Computed values

* Ag2PbBr4 (space group C2/m): TASK average electron effective mass 0.53 m0
* Hg3Zn2S4Te (space group R3m): PET-MAD-S 1.6 (machine-learned potential) (remark: without LO-TO splitting) highest phonon wavenumber at q = 0 (without LO–TO splitting) 324 cm-1
* RuCu8 (space group I4/mmm), at 6 GPa: r2SCAN unit cell dimension a 7.574 Å, cell length c 3.576 Å, density 9.867 g/cm^3, average nearest-neighbor distance 2.491 Å, shortest Ru–X distance (X in the first shell) 2.544 Å, largest Ru–ligand distance in the first coordination shell 2.549 Å
* MgCd2ZnS4 (space group Pmm2): PBEsol lowest optical-branch frequency at the BZ center (negative for an imaginary mode) 49.13 cm-1, ε∞ (isotropic average) 5.625, directionally averaged lattice thermal conductivity κL at 300 K 9.739 W m-1 K-1, direction-averaged lattice contribution to the thermal conductivity at 300 K with every element isotopically pure 10.11 W m-1 K-1, long-wavelength refractive index n∞ averaged over polarisation directions 2.372
* Cs2HgSe (space group Fm-3m): WC calculated Eg (direct) 1.841 eV
* gamma-FeSi2, -0.5% (111) biaxial strain: MACE-MPA-0 (machine-learned potential) volume 13 A^3/atom [lab value: unstrained FeSi2 (P4/mmm): volume = 12.88 Å³/atom (diffraction)]
* rhombohedral EuOF: MACE-MPA-0 (machine-learned potential) lowest optical-branch frequency at the BZ center (negative for an imaginary mode) 92.94 cm-1
* CdGaSbS (space group R3m), -1.6% (11-20) biaxial strain: PBEsol (remark: doubtful: the gap is so narrow that the bands may be crossed or inverted) calculated VBM–CBM gap 0.1 eV
* AlAs: LAK calculated Eg (direct) 2.871 eV [lab value: smallest direct gap = 3.02 eV (zincblende, 300 K, earlier measurement quoted from literature)]
* ordered Sc0.25Al0.75N (space group Pm), +3% (100) biaxial strain: vdW-DF2 calculated Eg (direct) 3.165 eV
* BaNb2O6 (space group C2/m): PBEsol static k value 17 [lab value: BaNb2O6 (hexagonal): static permittivity = 42 (ceramic, at microwave frequencies)]
* Mg3ZnSi2O8 (space group Cm), uniaxial [001] strain of +3%, laterally clamped: PBEsol calculated Eg (direct) 3.426 eV